löllingite-type RuAs$_2$, uniaxial strain ∥ [010]: -1.5%
functional: DFT-PBEsol
remark: without LO-TO splitting
top zone-centre optical mode: 313 cm⁻¹

AlNbO$_4$ (No. 44)
functional: HSE06@PBE
calculated direct gap E$_g$,dir: 5.713 eV

ZrTa$_3$Si$_4$C$_8$ (No. 119)
functional: PET-OMAD-S (machine-learned potential)
volume: 12 A^3/atom

PbSiO3 (Pm-3m)
functional: DFT-PBE
calculated energy gap: 1.1 eV

TaVMoC$_2$ (No. 160), uniaxial strain ∥ [1$\bar{1}$00]: +3%
functional: DFT-r2SCAN
unit-cell parameter a: 3.113 Å
unit-cell parameter c: 21.17 Å
density: 10.03 g/cm^3
⟨d$_{NN}$⟩: 2.115 Å
shortest V–X distance (X in the first shell): 2.133 Å
distance from vanadium to the furthest atom in its first coordination sphere: 2.177 Å

Ga$_2$AsSb (No. 156), fixed In$_2$AsSb cell
functional: DFT (LDA)
remark: doubtful
mean density of states in a window of roughly ±0.2 eV centred on E$_F$: 0.077 states/eV per atom

Cd$_2$Cu$_2$S$_3$Se (No. 8)
functional: SevenNet-l3i5 (machine-learned potential)
remark: without LO-TO splitting
top zone-centre optical mode: 288 cm⁻¹

WMo$_3$S$_8$, 2D sheet, uniaxial ε = +4.5% along the shortest lattice translation
functional: HSE06@PBE
E$_{vac}$ − E$_{VBM}$: 6.0 eV

cubic perovskite SrHfO$_3$
functional: SCAN
effective mass of electrons: 0.49 m_e

Pr2Cu9Mn3P7 (Pm)
functional: DFT-PBE
unit-cell parameter a: 9.575 Å
b: 3.859 Å
unit-cell parameter c: 9.583 Å
∠(a, c) of the conventional cell: 119.9 degrees

low cristobalite (SiO$_2$), under 1.5 GPa
functional: PBE+D3(BJ)-ATM
remark: without LO-TO splitting
top zone-centre optical mode: 1132 cm⁻¹
experimental value: SiO2 (P41212) at ambient pressure: highest zone-centre phonon = 1196 cm⁻¹ (powder, infrared spectroscopy)

ZnSnO$_2$ (No. 99)
functional: PBE+D3(BJ)
ε(0): 13

ZrMo$_3$Te$_8$ (No. 6), uniaxial strain ∥ [001]: -1.2%
functional: rVV10
unit-cell parameter a: 6.660 Å
b: 3.597 Å
unit-cell parameter c: 13.58 Å
density: 7.159 g/cm^3
⟨d$_{NN}$⟩: 2.801 Å
shortest Mo–X distance (X in the first shell): 2.741 Å

ZnFeNiO$_4$ (No. 74)
functional: DFT-r2SCAN
magnetization M: 0.2 μB/atom

Mg$_3$Ag$_{13}$ (No. 99), under biaxial strain of -3% in the (001) plane
functional: DFT-PBEsol
lattice strain perpendicular to the (001) planes: 4.143 %

MgAgC2 (P-6m2), at 6 GPa
functional: DFT (LDA)
calculated energy gap: 0.0 eV